* Al2InNP2 (P3m1, #156): PET-MAD-S 1.6+D3(BJ) (machine-learned potential) Hill shear modulus 39.04 GPa, polycrystalline Young's modulus (Hill) 102.9 GPa, elastic stiffness coefficient c11 130.9 GPa, elastic stiffness coefficient c12 68.17 GPa, elastic stiffness coefficient c13 62.56 GPa, elastic stiffness coefficient c33 219.2 GPa
* PbSO4 (Pmn21): SevenNet-l3i5 (machine-learned potential) Hill shear modulus 16.81 GPa, polycrystalline Young's modulus (Hill) 42.16 GPa
* Pb7S4Se3 (R-3m): SevenNet-0 (machine-learned potential) Hill shear modulus 21.16 GPa, polycrystalline Young's modulus (Hill) 55.03 GPa, elastic stiffness coefficient c11 73.28 GPa, elastic stiffness coefficient c12 27.58 GPa, elastic stiffness coefficient c13 37.55 GPa, elastic stiffness coefficient c33 61.82 GPa
* Ni5Pt (C2/m, #12): MACE-MPA-0 (machine-learned potential) Hill shear modulus 90.77 GPa, polycrystalline Young's modulus (Hill) 239.1 GPa
* BSb (F-43m, #216): GGA-PBE Hill shear modulus 84.66 GPa, polycrystalline Young's modulus (Hill) 197.1 GPa, elastic stiffness coefficient c11 184.2 GPa, elastic stiffness coefficient c12 54.43 GPa, elastic stiffness coefficient c44 101.1 GPa
* TaZrSi4 (Amm2, #38): SevenNet-0 (machine-learned potential) Hill shear modulus 55.65 GPa, polycrystalline Young's modulus (Hill) 148.6 GPa
* CoFe5Se6 (P-3m1, #164): PET-OMat-S (machine-learned potential) Hill shear modulus 18.26 GPa, polycrystalline Young's modulus (Hill) 51.32 GPa, elastic stiffness coefficient c11 118.0 GPa, elastic stiffness coefficient c12 83.05 GPa, elastic stiffness coefficient c13 76.06 GPa, elastic stiffness coefficient c33 110.8 GPa
* Mg2Zn5O7 (R3m): MACE-MPA-0+D3(BJ) (machine-learned potential) Hill shear modulus 42.02 GPa, polycrystalline Young's modulus (Hill) 114.2 GPa, elastic stiffness coefficient c11 210.5 GPa, elastic stiffness coefficient c12 104.7 GPa, elastic stiffness coefficient c13 88.44 GPa, elastic stiffness coefficient c33 226.1 GPa
* SnMg4SiO8 (F-43m, #216): SevenNet-0+D3(BJ) (machine-learned potential) Hill shear modulus 76.45 GPa, polycrystalline Young's modulus (Hill) 196.7 GPa, elastic stiffness coefficient c11 233.8 GPa, elastic stiffness coefficient c12 113.4 GPa, elastic stiffness coefficient c44 89.73 GPa, Poisson's ratio νH in the Hill approximation 0.286
* wurtzite CdSe (P63mc, #186): SevenNet-0 (machine-learned potential) Hill shear modulus 12.34 GPa, polycrystalline Young's modulus (Hill) 33.88 GPa, elastic stiffness coefficient c11 61.98 GPa, elastic stiffness coefficient c12 38.87 GPa, elastic stiffness coefficient c13 32.67 GPa, elastic stiffness coefficient c33 67.14 GPa [experimental value: shear modulus 15.3 GPa, Young's modulus 41 GPa (polycrystal, 298 K), C11 74.6 GPa, C12 45.2 GPa, C13 39.3 GPa (hexagonal, point group 6mm, single crystal), C33 83.55 GPa (hexagonal, single crystal, 298 K)]
* Ge7C (Amm2): SevenNet-l3i5 (machine-learned potential) Hill shear modulus 19.23 GPa, polycrystalline Young's modulus (Hill) 52.41 GPa
* rutile SnO2: CHGNet 0.3.0 (machine-learned potential) Hill shear modulus 55.14 GPa, polycrystalline Young's modulus (Hill) 147.1 GPa, elastic stiffness coefficient c11 171.5 GPa, elastic stiffness coefficient c12 132.4 GPa, elastic stiffness coefficient c13 112.4 GPa, elastic stiffness coefficient c33 296.1 GPa [experimental value: shear modulus 101.67 GPa (rutile, 298 K, Hill average from single-crystal constants, ultrasonic pulse), Young's modulus 263 GPa (298 K), C11 261.7 GPa (single crystal), C12 177.2 GPa (cassiterite (rutile structure), 298 K), C13 156 GPa (single crystal, ultrasonic pulse superposition), C33 449.6 GPa (single crystal)]
* ZnHg2Te3 (C2, #5): SevenNet-0+D3(BJ) (machine-learned potential) (remark: doubtful: it relaxed to a cell whose proportions differ from the given one's by over 8%) Hill shear modulus 6.51 GPa, polycrystalline Young's modulus (Hill) 17.76 GPa, Poisson's ratio νH in the Hill approximation 0.365, longitudinal sound velocity vl (polycrystalline) 1.944 km/s, polycrystalline transverse sound velocity 0.897 km/s, θD^el 97.83 K
* Au4LaKO8 (I-4, #82): MACE-MPA-0+D3(BJ) (machine-learned potential) Hill shear modulus 35.40 GPa, polycrystalline Young's modulus (Hill) 93.95 GPa, elastic stiffness coefficient c11 117.5 GPa, elastic stiffness coefficient c12 59.26 GPa, elastic stiffness coefficient c13 67.65 GPa, elastic stiffness coefficient c33 228.8 GPa
* A-type Gd2O3: GGA-PBE Hill shear modulus 40.09 GPa, polycrystalline Young's modulus (Hill) 109.3 GPa, elastic stiffness coefficient c11 225.4 GPa, elastic stiffness coefficient c12 132.2 GPa, elastic stiffness coefficient c13 89.65 GPa, elastic stiffness coefficient c33 160.1 GPa [experimental value: Gd2O3 (C2/m): shear modulus 58.8 GPa (polycrystal, room-temperature moduli extrapolated linearly to zero porosity); Gd2O3 (phase not stated): Young's modulus 124 GPa (ceramic, containing about 2% Tb, sintered at 1500 C)]
* Ge2SiN4 (Cc, #9): PET-OMat-S (machine-learned potential) Hill shear modulus 116.1 GPa, polycrystalline Young's modulus (Hill) 293.0 GPa, Poisson's ratio νH in the Hill approximation 0.262, Vickers hardness HV from an empirical formula 17.53 GPa, longitudinal sound velocity vl (polycrystalline) 8.526 km/s, polycrystalline transverse sound velocity 4.843 km/s
* cubic spinel Cr2CdO4: GGA-PBEsol Hill shear modulus 54.54 GPa, polycrystalline Young's modulus (Hill) 148.9 GPa, elastic stiffness coefficient c11 230.3 GPa, elastic stiffness coefficient c12 161.2 GPa, elastic stiffness coefficient c44 74.08 GPa
* Na2GeO2 (P212121): SevenNet-l3i5+D3(BJ) (machine-learned potential) Hill shear modulus 28.53 GPa, polycrystalline Young's modulus (Hill) 69.55 GPa, Poisson's ratio νH in the Hill approximation 0.219, longitudinal sound velocity vl (polycrystalline) 4.807 km/s, polycrystalline transverse sound velocity 2.884 km/s, θD^el 388.8 K
* TiSiS4 (P-4m2): SevenNet-l3i5+D3(BJ) (machine-learned potential) Hill shear modulus 14.90 GPa, polycrystalline Young's modulus (Hill) 37.77 GPa, elastic stiffness coefficient c11 99.01 GPa, elastic stiffness coefficient c12 1.78 GPa, elastic stiffness coefficient c13 8.79 GPa, elastic stiffness coefficient c33 32.95 GPa
* PbSrRb2Br6 (P21/c, #14): PET-OMat-S (machine-learned potential) Hill shear modulus 6.28 GPa, polycrystalline Young's modulus (Hill) 16.65 GPa
* Mg3ZnO4 (Pm-3m): rigid-ion Morse (force field) Hill shear modulus 103.5 GPa, polycrystalline Young's modulus (Hill) 258.8 GPa, energy relative to the C2/m phase 1.40 meV per atom
* TlInSSe (R3m): SevenNet-l3i5 (machine-learned potential) Hill shear modulus 17.50 GPa, polycrystalline Young's modulus (Hill) 46.20 GPa, elastic stiffness coefficient c11 66.60 GPa, elastic stiffness coefficient c12 33.40 GPa, elastic stiffness coefficient c13 30.16 GPa, elastic stiffness coefficient c33 65.32 GPa
* Al4NiCo (R-3m, #166): PET-OMat-S (machine-learned potential) Hill shear modulus 42.27 GPa, polycrystalline Young's modulus (Hill) 112.5 GPa, elastic stiffness coefficient c11 167.0 GPa, elastic stiffness coefficient c12 83.13 GPa, elastic stiffness coefficient c13 82.01 GPa, elastic stiffness coefficient c33 167.0 GPa
* CsGeI3 (R3m, #160): GGA-PBEsol Hill shear modulus 10.38 GPa, polycrystalline Young's modulus (Hill) 25.90 GPa, elastic stiffness coefficient c11 33.93 GPa, elastic stiffness coefficient c12 10.41 GPa, elastic stiffness coefficient c13 10.78 GPa